First-principles data

| Formula | Space group | System | measured | Method | Remark | Calculated electronic band gap [eV] |
|---|---|---|---|---|---|---|
| Ta<sub>2</sub>Nb<sub>3</sub>TiC<sub>6</sub> | P3m1, #156 | - | - | HSE | - | 0.00 |
| In<sub>4</sub>N<sub>2</sub>PAs | Pm, #6 | - | - | MS-PBEl | - | 0.00 |
| MgGaAlSeSTe<sub>2</sub> | P1, #1 | (010) biaxial strain, ε = +1.5% | - | GW (G0W0 from r²SCAN) | - | 3.13 |
| rock-salt barium sulphide | - | - | band gap 3.8 eV (rock salt) | MS2 | - | 2.47 |
| barium disilicide (BaSi<sub>2</sub>) | P6/mmm, #191 | - | BaSi2 (phase not stated): band gap 1.3 eV (indirect, approximate) | r²SCAN | - | 0.00 |
| Ti<sub>2</sub>NbB<sub>2</sub> | P4/mbm, #127 | - | - | GGA-PBEsol | - | 0.00 |
| boron monoselenide (BSe) | R-3m, #166 | (0001)-plane biaxial strain: +1.6%, cell clamped out of plane | - | HSE06+D3(BJ) | doubtful: a control may not isolate what it is meant to, or may not be quite as described | 2.42 |
| Cd2Fe3Si | R-3m | +2.4% biaxial strain in the (0001) plane, other dimensions held | - | HSE | - | 0.00 |
| Cu<sub>3</sub>In | Pm-3m, #221 | lattice fixed to that of Ag<sub>3</sub>In | - | HSE | - | 0.00 |
| Cu4SSeTe2 | P3m1 | biaxially strained by +1% in the (10-10) plane | - | optB88-vdW | - | 0.00 |
| Sn<sub>2</sub>SeTe | Pmmn, #59 | lattice fixed to that of Pb<sub>2</sub>SeTe | - | HSE | - | 0.29 |
| K2TlVSe4 | I-42m | -1% uniaxial strain along [001] | - | AM05 | - | 1.27 |
| InAl4PAs4 | R3m | - | - | HSE | - | 1.51 |
| NaY<sub>2</sub>AgSe<sub>4</sub> | P2/m, #10 | uniaxial [010] strain of -3% | - | GGA-PBEsol | - | 1.14 |
| Mg3ZnSi2O8 | P-3m1 | - | - | DSH | - | 8.19 |
| Zn<sub>5</sub>S<sub>2</sub>Se<sub>2</sub>Te | R3m, #160 | - | - | AM05 | - | 0.34 |
| HgZn2In2O6 | R3m | - | - | HSE | - | 1.29 |
| Cs<sub>2</sub>YScS<sub>4</sub> | P-3m1, #164 | - | - | GGA-PBEsol | - | 1.75 |
| Ac<sub>2</sub>YTl<sub>3</sub>Te<sub>6</sub> | C2/m, #12 | (010) biaxial strain, ε = +1% | - | TM | - | 1.18 |
| In<sub>3</sub>AlPAs<sub>3</sub> | R3m, #160 | - | - | HSE | - | 1.05 |
| Be1 Hg1 S4 Zn2 | R3m | uniaxially strained by -0.75% along [1-100] | - | GGA-PBEsol | - | 0.97 |
| CrRh<sub>2</sub> | Immm, #71 | - | - | r²SCAN | not the ground state; doubtful | 0.00 |
| 3C-SiC | F-43m | -0.5% biaxial strain in the (111) plane | unstrained SiC (β, sphalerite, F-43m): band gap 2.3 eV (298 K) | HSE | - | 2.29 |
| CdZn<sub>3</sub>Se<sub>3</sub>Te | Cm, #8 | - | - | r²SCANh | - | 1.41 |
| Pt<sub>2</sub>CuAl<sub>5</sub> | Pm, #6 | - | - | SCAN | - | 0.00 |
| cesium tetrafluoroarsenate(III) (CsAsF<sub>4</sub>) | C2, #5 | - | - | DD-RSH-CAM | - | 9.29 |
| CoPd<sub>2</sub>In<sub>2</sub> | P3m1, #156 | - | - | HSE | - | 0.00 |
| HgTe | P42/mnm | - | HgTe (F-43m): band gap 0 eV (a semimetal, at an unstated temperature) | HSE | - | 0.00 |
| Y<sub>3</sub>Zn<sub>2</sub>Ga | P4/mmm, #123 | - | - | optB88-vdW | - | 0.00 |
| AsP<sub>3</sub>O<sub>4</sub>F<sub>4</sub> | P1, #1 | - | - | HSE06+D3(BJ) | doubtful: it relaxed to a cell whose proportions differ from the given one's by over 8% | 5.23 |
| Zr<sub>6</sub>GaGe | P-6m2, #187 | - | - | r²SCAN | - | 0.00 |
| lanthanum scandate (LaScO<sub>3</sub>) | P2<sub>1</sub>/m, #11 | - | LaScO3 (Pnma): band gap 6.0 eV (onset of optical conductivity) | MS1 | - | 4.30 |